How well do first-principles methods describe Ag2Pd14Te9 (I4/m)?

Volume: calculated: r²SCAN 19.53 Å³/atom; PBEsol 18.8 Å³/atom | measured: 18.98 Å³/atom (diffraction)
Density: calculated: r²SCAN 9.71 g/cm³; PBEsol 10.08 g/cm³ | measured: 9.9 g/cm³ (lukkulaisvaaraite, measured on synthetic sample); 9.993 g/cm³ (lukkulaisvaaraite, calculated from X-ray cell)